Task: estimate the B3LYP result for NaCl-type ytterbium monoselenide.
Answer: calculated E_g 1.8 eV
In experiments on it, the band gap is 1.45 eV (upper end of a quoted experimental range).

Q: What does rVV10 give for Ba3Gd2P4S16 (Pbcn)?
A: The calculated E_g (direct) is 1.33 eV.

Q: What does RPBE give for KLuW2O8 (potassium lutetium tungstate) (C2/c)?
A: The ΔH_f is -2.4 eV atom⁻¹.

Q: What does PBE0 give for CsGeB3O7 (Pna21)?
A: The ΔH_f is -2.3 eV atom⁻¹.

Task: estimate the LAK result for layered perovskite distrontium ruthenate.
Answer: polycrystalline shear modulus G 75.0 GPa, polycrystalline Young's modulus E 191 GPa, polycrystalline Poisson's ratio ν 0.275, elastic stiffness constant C11 286 GPa, elastic stiffness constant C12 64.8 GPa and elastic stiffness constant C13 83.0 GPa
Measurements on Sr2RuO4 (I4/mmm) find a shear modulus of 66.79 GPa (single crystal, 295 K), a C11 of 235 GPa (single crystal, 4 K, pulse-echo ultrasound), a C12 of 128 GPa (single crystal, 4 K, pulse-echo ultrasound) and a C13 of 85 GPa (tetragonal layered perovskite, single crystal, 4 K, resonant ultrasound spectroscopy).

Q: What does r²SCAN+D4 give for La3S4 (I-43d)?
A: The ΔH_f is -2.5 eV atom⁻¹.
Measurements on La3S4 (I-43d) find a formation enthalpy of -401 kcal/mol (298 K).

Q: What does PBE+U give for zircon-type neodymium vanadate?
A: The highest Γ-point phonon frequency including LO-TO splitting is 916 cm^-1.

Task: estimate the r²SCAN+rVV10 result for B1 rubidium fluoride.
Answer: ΔH_f -2.9 eV atom⁻¹
Experiment gives it a formation enthalpy of -131 kcal/mol, or -2.84 eV/atom (rock salt).

Q: What does r2SCAN give for α-lithium oxide?
A: The V/N is 8 Å3/atom.
In the lab, it shows a volume of 8.23 Å³/atom (diffraction).

Q: What does optB86b-vdW give for NaGe3P3 (Pmc21)?
A: The ΔH_f is -0.2 eV atom⁻¹.

Q: What does PBE0 give for stannite copper zinc germanium selenide (I-42m)?
A: The calculated E_g (direct) is 1.51 eV.
Experiment gives Cu2ZnGeSe4 (I-4) a band gap of 1.38 eV (powder, diffuse reflectance).

Q: What does PBE+D3 give for hessite (silver telluride)?
A: The ΔH_f is 0.0 eV atom⁻¹.
In experiments on it, the formation enthalpy is -36 kJ/mol, or -0.124 eV/atom (298.15 K).

Task: estimate the PBE result for monticellite (calcium magnesium orthosilicate).
Answer: lattice constant a 11.214 Å, unit-cell parameter b 6.424 Å and unit cell dimension c 4.866 Å
As measured, CaMgSiO4 (Pnma) has a = 11.11, b = 6.389, c = 4.828 Å (diffraction, on the paper's own axes).

Q: What does r²SCAN+D3 give for CeRu2Si2 (I4/mmm)?
A: The V/N is 17 Å3/atom.
Measurements on CeRu2Si2 (I4/mmm) find a volume of 17.15 Å³/atom (diffraction).

Q: What does revTPSS give for Si (silicon)?
A: The K_0 is 94 GPa.
In the lab, it shows a bulk modulus of 99 GPa (diamond).

Q: What does optB86b-vdW give for AlN (F-43m)?
A: The zone-center transverse-optic mode frequency ω_TO is 649 cm^-1.
In the lab, AlN (F-43m) shows a zone-centre TO phonon of 655 cm⁻¹ (zincblende).

Task: estimate the MS2 result for Zn2MoO4(TeO3) (P21).
Answer: ΔH_f -1.6 eV atom⁻¹

Q: What does B3LYP give for orpiment (arsenic trisulfide) (remark: it relaxed far from the starting structure)?
A: The V/N is 36 Å3/atom.
When it is measured, the volume is 23.14 Å³/atom (diffraction).

Q: What does HSE06 give for SrCrO4 (P21/c)?
A: The calculated E_g (direct) is 4.46 eV.

Q: What does LDA give for AlSb (F-43m)?
A: The ion-clamped dielectric constant is 11.7.
Measurements on it find an electronic permittivity of 10.2 (cubic).

Task: estimate the HISS result for Ca2Ge (Pnma) (on the r2SCAN structure).
Answer: calculated E_g (direct) 0.89 eV

Task: estimate the rVV10 result for NaYbS2 (R-3m).
Answer: lattice constant a 3.964 Å and unit cell dimension c 19.681 Å
Measurements on NaYbS2 (R-3m) find a = 3.895, c = 19.831 Å (rhombohedral alpha-NaFeO2 delafossite, hexagonal setting, X-ray diffraction).

Q: What does r2SCAN give for chernovite (yttrium arsenate)?
A: The V/N is 13 Å3/atom.
As measured, YAsO4 (I41/amd) has a volume of 12.40 Å³/atom (diffraction).

Task: estimate the r²SCAN0 result for α-lithium iridate (C2/m).
Answer: ΔH_f -1.6 eV atom⁻¹